- Rb2TaSbO6 in Fm-3m: hybrid DFT (HSE06) theoretical energy band gap 3.9 eV
- PbU2O7 in R-3m, rhombohedral: DFT (r2SCAN) theoretical energy band gap 1.6 eV
- CsCaPO4 (cesium calcium phosphate) in P63, hexagonal: r2SCAN+rVV10 theoretical energy band gap 4.8 eV
- Ho3SnC in Pm-3m, cubic: DFT (PBEsol) (remark: 4f levels left out) theoretical energy band gap 0.0 eV
- sulvanite copper niobium sulfide: HSE06+D3 theoretical energy band gap 2.6 eV
- NaGaH2 in P3121, trigonal: hybrid DFT (HSE06) theoretical energy band gap 2.7 eV
- titanium dioxide-B: hybrid DFT (HSE06) theoretical energy band gap 4.4 eV; vs lab value: band gap = 3.0 eV (TiO2 (B), n-type)
- ilmenite TiSnO3: HSE06+D3 theoretical energy band gap 1.7 eV; vs lab value: band gap = 1.82 eV (powder, diffuse reflectance)
- K2SrBr3Cl in P-4, tetragonal: hybrid DFT (HSE06) theoretical energy band gap 5.6 eV
- rock-salt lutetium monosulfide: DFT (PBE) theoretical energy band gap 0.0 eV
- LaNCl in C2/m: r2SCAN+rVV10 theoretical energy band gap 1.1 eV
- CuGaI4 in I-4, tetragonal: HSE06+D3 theoretical energy band gap 2.7 eV
- CsAcTe2 in R-3m: hybrid DFT (HSE06) theoretical energy band gap 2.5 eV
- BeNiF6 in P21/c, monoclinic: hybrid DFT (HSE06) theoretical energy band gap 3.5 eV
- KY2CuTe4 in P2/m, monoclinic: DFT (r2SCAN) theoretical energy band gap 1.0 eV
- K2Sn2O3 in I213, cubic: hybrid DFT (HSE06) theoretical energy band gap 1.8 eV
- SnTe3O8 in Ia-3, cubic: hybrid DFT (HSE06) theoretical energy band gap 4.7 eV
- YGa2 in P6/mmm, hexagonal: DFT (PBE) theoretical energy band gap 0.0 eV; vs lab value: band gap = 0 eV (C32, a metal, no gap)
- Ba2OBr2 in Ibam: DD-r2SCANH with spin-orbit coupling theoretical energy band gap 5.8 eV
- Ba5W2O11 in C2/m: hybrid DFT (HSE06) theoretical energy band gap 4.2 eV
- LaScGe in I4/mmm, tetragonal: r2SCAN+rVV10 theoretical energy band gap 0.0 eV
- La3CuGaS7 in P63, hexagonal: r2SCANh theoretical energy band gap 0.0 eV
- SrAlH5 in Ama2, orthorhombic: r2SCAN+rVV10 theoretical energy band gap 3.7 eV
- Cu2CdI4 in I222: optB86b-vdW theoretical energy band gap 1.5 eV
- KNaO in P4/nmm, tetragonal: hybrid DFT (HSE06) theoretical energy band gap 3.8 eV
- Na2PbZnO4 in I-4, tetragonal: hybrid DFT (HSE06) theoretical energy band gap 2.0 eV
- Ac3SbSe3 in C2, monoclinic: an optimally tuned hybrid with spin-orbit coupling theoretical energy band gap 1.2 eV
- CaCu5-type YCu5 in P6/mmm, hexagonal: DFT (r2SCAN) theoretical energy band gap 0.0 eV
- Nd2MgTiO6 (neodymium magnesium titanate) in R-3, rhombohedral: hybrid DFT (HSE06) (remark: 4f levels left out) theoretical energy band gap 5.0 eV
- ordered Mg0.8Cd0.2O in C2/m, monoclinic: DFT (r2SCAN) theoretical energy band gap 3.5 eV
- NaNbB2O6 in P21, monoclinic: DFT (r2SCAN) theoretical energy band gap 4.1 eV
- Au2ScGaO4 in P2/m, monoclinic: hybrid DFT (HSE06) theoretical energy band gap 1.9 eV